FrRbKH3 [C2/m] | PBEsol | mean atomic volume: 26.6 Å3/atom
ordered Sn0.5Ge0.5 [C2/m], at p = 6 GPa | r²SCAN | a-axis lattice constant: 13.88 angstrom | b-axis length: 4.207 angstrom | c-axis lattice parameter: 7.299 angstrom | theoretical density: 6.050 g/cm³ | mean NN distance: 2.488 angstrom | shortest Ge nearest-neighbour distance: 2.399 angstrom
Pt3Cu [I4/mmm] | r²SCAN+rVV10 | mean atomic volume: 14.3 Å3/atom
CrRu2Si [R-3m] | optB86b-vdW (remark: doubtful: it includes the strain energy of another functional's geometry) | enthalpy of formation: -0.38 eV per atom
HfSn2SSe5 [P3m1] | rVV10 | conduction-band effective mass: 0.42 m_0
AlBN2 [Cm] | rev-vdW-DF2 | mean atomic volume: 8.8 Å3/atom
NbRh3Ga2 [P4/mmm] | MS-PBEl | theoretical bandgap energy: 0.00 eV
Au2InSn3 [P-4m2] | r²SCAN | N(E) within ~0.2 eV of E_F: 0.337 states/eV per atom | direction-averaged Drude plasma frequency: 6.002 eV | bare in-plane plasma frequency ω_p,ab: 5.837 eV | Drude plasma energy ħω_p along the c axis: 6.318 eV | orientationally averaged ρλ figure of merit: 13.98 10⁻¹⁶ Ω m² | in-plane ρλ product: 14.38 10⁻¹⁶ Ω m²
L12 TiIr3 | vdW-DF3-opt1 | lowest optical-branch frequency at the BZ center (negative for an imaginary mode): 129.5 cm-1
sodium gallate [R-3m] | MACE-MPA-0 (machine-learned potential) | mean atomic volume: 12.7 Å3/atom [measured: NaGaO2 (Pna21): volume = 13.12 Å³/atom (diffraction)]
BaAgSeF [P4/nmm], +3% strain along [100], no Poisson relaxation | HSE06 | theoretical bandgap energy: 2.09 eV
Ga4N2AsSb [Pmm2] | r²SCAN+rVV10 | enthalpy of formation: -0.08 eV per atom
TaNiCuZn [F-43m] | r²SCAN | ρ(300 K): 32.7 μΩ·cm
In2AlN3 [P3m1], -1.5% uniaxial strain along [0001] | r²SCAN | a-axis lattice constant: 3.394 angstrom | c-axis lattice parameter: 8.262 angstrom | theoretical density: 6.018 g/cm³ | mean NN distance: 2.011 angstrom | shortest In nearest-neighbour distance: 2.114 angstrom | longest In bond length in the first coordination shell: 2.173 angstrom
wurtzite zinc oxide | rigid-ion Morse (force field) | lowest optical-branch frequency at the BZ center (negative for an imaginary mode): 111.0 cm-1
NbNiCuAl [P63mc] | rVV10 | enthalpy of formation: -0.27 eV per atom